First-principles data

r2SCAN gives HgNaK2F6 (space group P21/c) an atomic volume of 16 Å3/atom. r2SCAN+U predicts that groutite (manganese(III) oxide hydroxide) has an atomic volume of 9 Å3/atom. In experiments on it, the volume is 8.72 Å³/atom (diffraction). r2SCAN gives Zn5AgMg6 (space group Cmmm) an atomic volume of 17 Å3/atom. r2SCAN predicts that Al6Au2Ba2Ge3 (space group I4mm) has an atomic volume of 22 Å3/atom.